Calculated properties

Compound & Space group & Case & Theory & Remark & Result & measured \\
\hline
Be5S4Te & I-4m2 & - & r²SCAN & - & E_f -1.02 eV per atom & - \\
Ba2CaZn3O3S3 & R3 & ε_biax = -3% in the (0001) plane & r²SCAN & - & volume 19.2 Å^3/atom & - \\
Mg3Nb2O8 & R-3m & - & PET-OMAD-S+D3(BJ) (machine-learned potential) & - & volume 11.7 Å^3/atom & - \\
MoSiGe & P3212 & ε_biax = -0.75% in the (0001) plane & PET-MAD-S 1.6 (machine-learned potential) & - & energy difference ΔE with respect to the unstrained lattice 1.734 meV per atom; avg. in-plane stress (+ = tension) -2.699 GPa & - \\
Ag2Pb2Se3 & C2/m & - & r²SCAN & - & ρ 7.608 g/cm³; mean nearest-neighbour distance 2.750 angstrom; lattice constant a 13.33 angstrom; lattice parameter b 4.469 angstrom; unit-cell edge length c 7.241 angstrom; ∠(a, c) of the conventional cell 118.7 deg & - \\
NaScTi2O6 & R3 & - & HSE06+BSE & - & ground-state direct-exciton binding energy 0.937 eV; lowest dipole-allowed exciton energy 4.093 eV; 589 nm refractive index with excitonic contributions included 2.344 & - \\
Sc3In2Al2N7 & R-3m & - & LDA & doubtful: it includes the strain energy of another functional's geometry & E_f -1.38 eV per atom & - \\
InGa5P3Sb3 & P3m1 & in the InGa5P3As3 lattice & r²SCAN & - & density of electronic states g(E) within roughly 0.4 eV on either side of the Fermi level 0.114 states/eV per atom & - \\
TiPtCoAl & F-43m & - & SCAN & not the ground state & theoretical band gap Eg 0.00 eV & - \\
In2SSe2 & Imm2 & - & mBJ & doubtful & hole conductivity effective mass (directional harmonic mean) 1.625 mₑ & - \\
MgYCuZn & F-43m & in the MgScCuZn lattice & r²SCAN & - & density of electronic states g(E) within roughly 0.2 eV on either side of the Fermi level 0.427 states/eV per atom; avg. Fermi velocity vF 5.770 10⁵ m/s & - \\
ZnPdNiIn & F-43m & - & SevenNet-l3i5 (machine-learned potential) & - & volume 15.2 Å^3/atom & - \\
Hf2RhZn & Fm-3m & - & PET-OMAD-S (machine-learned potential) & - & polycrystalline shear modulus in the Voigt-Reuss-Hill approximation 27.19 GPa; Hill-averaged Young's modulus 76.85 GPa; elastic constant C11 169.5 GPa; elastic constant C12 136.9 GPa; elastic constant C44 38.32 GPa; Voigt-Reuss-Hill Poisson ratio ν_VRH 0.413 & - \\
CsCl-type MnRh & - & ε_biax = +2.4% in the (110) plane & HSEsol & - & lowest zone-centre optic mode frequency (negative when imaginary) 206.5 cm^-1 & - \\
CaBi2S4 & C2/m & - & GGA-PBEsol & - & hole conductivity effective mass (directional harmonic mean) 0.852 mₑ; polycrystalline shear modulus in the Voigt-Reuss-Hill approximation 18.57 GPa; Hill-averaged Young's modulus 46.15 GPa; max. Γ phonon freq. (computed cell) 264.4 cm^-1; Voigt-Reuss-Hill Poisson ratio ν_VRH 0.243; vL (polycrystal) 3.281 km/s & - \\
PtCl3I & C2/m & - & rVV10 & - & lattice constant a 11.13 angstrom; lattice parameter b 7.650 angstrom; unit-cell edge length c 7.936 angstrom; ρ 5.577 g/cm³; mean nearest-neighbour distance 2.453 angstrom; ∠(a, c) of the conventional cell 131.0 deg & - \\
SnGeSe4 & C2 & -1% uniaxial strain along [100] & r2SCANh & - & theoretical band gap Eg 2.45 eV & - \\
rocksalt NaBr & - & - & LDA+SOC & - & theoretical Eg^dir 3.668 eV & band gap 7.1 eV \\
Cs2CaCd2Se4 & C2/m & ε_biax = -3% in the (010) plane & r²SCAN & - & static dielectric constant 9.8 & - \\
chalcopyrite ZnSiN2 & - & - & PBEsol on HSE06 bands with spin–orbit coupling & - & isotropic average of the electron mobility at room temperature 392.4 cm²/(V s); electron mobility perpendicular to the c axis at room temperature 439.4 cm²/(V s); mobility of electrons parallel to the c axis at room temperature 298.5 cm²/(V s); 300 K hole mobility μp, avg. over crystal directions 45.06 cm²/(V s); in-plane (ab) hole mobility at room temperature 46.13 cm²/(V s); hole mobility along the c axis at room temperature 42.91 cm²/(V s) & - \\
MnPt5Fe2 & I4/mmm & - & GGA-PBEsol & not the ground state & magnetization M 1.43 μB per atom & - \\
FeRhAl2 & P4/mmm & - & mBEEF & - & magnetization M 0.07 μB per atom & - \\
BaPt2In & R-3m & - & r²SCAN & - & density of electronic states g(E) within roughly 0.2 eV on either side of the Fermi level 0.393 states/eV per atom; avg. Fermi velocity vF 5.856 10⁵ m/s; orientationally averaged unscreened plasma frequency 4.763 eV; in-plane Drude plasma frequency 5.639 eV; orientationally averaged ρλ figure of merit 17.57 10⁻¹⁶ Ω m²; product of resistivity and electron mean free path in the ab plane 12.86 10⁻¹⁶ Ω m² & - \\
Ag2PSe4 & I-42m & - & r²SCAN & - & volume 27.4 Å^3/atom & - \\
WO3 & P-421m & +1.5% biaxial strain in the (001) plane & HSE & - & volume 14.0 Å^3/atom & unstrained WO3 (P21/c): volume 13.24 Å³/atom (diffraction) \\
cubic AlN & F-43m & +4.5% [001] uniaxial strain & evGW@r2SCAN & - & theoretical Eg^dir 6.481 eV & AlN (F-43m): smallest direct gap 5.93 eV (film, spectroscopic ellipsometry) \\
Mn5Ga & Cmmm & - & MACE-MPA-0 (machine-learned potential) & doubtful: it relaxed to a cell whose proportions differ from the given one's by over 8% & K0 160 GPa & - \\
Y2ErAuZn2 & P-3m1 & - & PET-OMat-S (machine-learned potential) & - & lowest zone-centre optic mode frequency (negative when imaginary) 50.33 cm^-1 & - \\
Sc5Ga3N8 & Pmmm & on the lattice of Sc5In3N8 & GGA-PBEsol & - & theoretical Eg^dir 0.719 eV & - \\
ZnTlAlSe3Te & P1 & - & rVV10 & - & theoretical band gap Eg 0.58 eV & - \\
Zr2CuAs4 & P-4m2 & - & LDA & without LO-TO splitting & ω_max(Γ) 255 cm^-1 & - \\
Cu3Sb & P63/mmc & - & HSE & - & density of electronic states g(E) within roughly 0.2 eV on either side of the Fermi level 0.182 states/eV per atom & - \\